ZrSeS (space group P3m1), on the r2SCAN+rVV10 structure by B3LYP (remark: it relaxed far from the starting structure) -> computed band gap 1.73 eV; vs measured: ZrSeS (alloy, P-3m1): band gap = 1.32 eV (optical absorption)
calcite-type cadmium carbonate by r2SCAN+rVV10 -> lattice constant a 4.936 Å, lattice constant c 16.110 Å; vs measured: a = 4.92, c = 16.295 Å (powder XRD)
rock-salt NaBr (space group Fm-3m) by RPBE -> volume 29.7 Å³/atom; vs measured: volume = 26.64 Å³/atom (diffraction)
Re2O7 (rhenium(VII) oxide) (space group P212121, #19) by optB86b-vdW -> volume 14.4 Å³/atom; vs measured: volume = 14.38 Å³/atom (diffraction)
In2Li2Se6Si (space group Cc, #9) by B3LYP -> computed band gap 2.74 eV; vs measured: optical gap = 2.54 eV (at an unstated temperature)
Ba2TiO4 (space group P21/c) by HSEsol -> computed band gap 5.73 eV
TiCl4 (titanium tetrachloride) (space group P21/c, #14) by r2SCAN0 -> formation energy -1.87 eV/atom
fluorite calcium fluoride by r2SCAN+D4 (remark: without LO-TO splitting) -> highest zone-center phonon frequency 331 cm-1; vs measured: highest zone-centre phonon = 320 cm⁻¹ (fluorite, Raman spectroscopy)
orthorhombic antimony selenide (space group Pnma, #62) by r2SCAN+rVV10 -> volume 27.8 Å³/atom; vs measured: volume = 27.09 Å³/atom (diffraction)
Cu2S4SnTl2 (space group Ibam, #72) by DFT (PBE) -> lattice constant a 5.317 Å, lattice constant b 11.710 Å, lattice constant c 13.762 Å; vs measured: a = 5.379, b = 11.268, c = 13.413 Å (175 K, diffraction, on the paper's own axes)
Ag2Cs2S4Ti (space group P42/mcm, #132), using the r2SCAN-rVV10 relaxed structure by G0W0 from r2SCAN, plus r2SCAN's shift by spin-orbit coupling -> computed band gap 2.87 eV; vs measured: optical gap = 2.44 eV (at an unstated temperature, from optical measurements)
L12 PdCu3 (space group Pm-3m) by PET-OMATPES (a learned potential that was trained on r2SCAN), at its own relaxed structure and not DFT's -> formation energy -0.10 eV/atom
orthorhombic calcium metagermanate perovskite by vdW-DF-cx -> formation energy -2.42 eV/atom; vs measured: CaGeO3 (triclinic, P-1): formation enthalpy = -1285.3 kJ/mol, or -2.6642 eV/atom (298 K)
zircon-type ScPO4 (space group I41/amd) by revPBE -> computed least direct gap 4.61 eV
Bi4Ce3Pd3 (space group I-43d, #220) by BEEF-vdW -> net magnetic moment 0.00 μB/atom
TiFe (space group Pm-3m) by r2SCAN+rVV10 -> elastic constant C33 434 GPa, elastic constant C44 95.2 GPa, elastic constant C66 95.2 GPa; vs measured: C44 = 74.9 GPa (B2 (CsCl type), ultrasonic resonance and velocity)
Cu2ZnSnSe4 (CZTSe) (space group I-42m, #121) by revPBE -> lattice constant a 5.817 Å, lattice constant c 11.631 Å; vs measured: a = 5.688, c = 11.338 Å (diffraction)
wurtzite cadmium selenide by r2SCANh (remark: of the electrons alone, at long wavelengths) -> refractive index 2.45, birefringence 0.0178; vs measured: refractive index = 2.65 (bulk), size of the birefringence = 0.019 (single crystal, positive uniaxial)
zinc-blende InP (space group F-43m) by vdW-DF-cx -> volume 25.6 Å³/atom; vs measured: volume = 25.41 Å³/atom (diffraction)
Heusler Ni2MnSn (space group Fm-3m) by BLYP -> net magnetic moment 1.02 μB/atom; vs measured: saturation moment per atom = 1.012 μB (saturation magnetisation)
CsSCN (cesium thiocyanate) (space group Pnma, #62) by RPBE (remark: it relaxed far from the starting structure) -> volume 37.1 Å³/atom; vs measured: volume = 26.31 Å³/atom (diffraction)
CePO4 (cerium phosphate) (space group P21/c, #14) by r2SCAN0 -> volume 12.4 Å³/atom; vs measured: volume = 12.48 Å³/atom (diffraction)
CeIr2 (space group Fd-3m, #227) by r2SCAN+D3 -> net magnetic moment 0.11 μB/atom
NaCl-type ytterbium monosulfide by HSE06+D3 -> volume 21.9 Å³/atom; vs measured: volume = 22.87 Å³/atom (diffraction)